ordered NbS0.5Se1.5 (P-3m1) was studied in PBE+D3(BJ), where its ΔEf equals -0.92 eV atom⁻¹.
ZnSnAs2 (R3m) was studied in PBE+D3(BJ), where its ΔEf equals -0.10 eV atom⁻¹. In experiments on ZnSnAs2 (I-42d), the formation enthalpy is -58.6 kJ/mol.
Ba2Si (Fm-3m) was studied in GGA-PBE, where its ΔEf equals -0.29 eV atom⁻¹. When Ba2Si (Pnma) is measured, the formation enthalpy is -107 kJ/mol (powder, Knudsen effusion vapour pressures).
ferroelectric LiNbO3 (R3c) (started as Cc) was studied in GGA-PBEsol, where its ΔEf equals -2.68 eV atom⁻¹. When it is measured, the formation enthalpy is -1342 kJ/mol (rhombohedral, powder, 298 K, oxide melt solution calorimetry with thermochemical cycle).
Within LDA, GaBBi2 (P3m1) is found to have a ΔEf of 0.55 eV atom⁻¹.
Within PET-OMat-S (machine-learned potential), Pd8PI (P-4) is found to have a ΔEf of -0.18 eV atom⁻¹.
MnZnCo4S8 (F-43m) was studied in PET-OMat-S (machine-learned potential), where its ΔEf equals -0.49 eV atom⁻¹.
Within PET-OMat-S (machine-learned potential), Fe4Ni (I4/mmm) is found to have a ΔEf of 0.03 eV atom⁻¹.
ZrTiFe2H2 (Amm2) was studied in GGA-PBE, where its ΔEf equals -0.20 eV atom⁻¹.
La3Ni2Ge3 (Cmcm) was studied in GGA-PBE, where its ΔEf equals -0.72 eV atom⁻¹.
Within GGA-PBEsol, V2OTeI2 (Pmm2) (remark: doubtful: it includes the strain energy of another functional's geometry) is found to have a ΔEf of -0.93 eV atom⁻¹.
Within MS2, Hf3Mo3Sn2 (R32) (remark: doubtful: it includes the strain energy of another functional's geometry) is found to have a ΔEf of -0.19 eV atom⁻¹.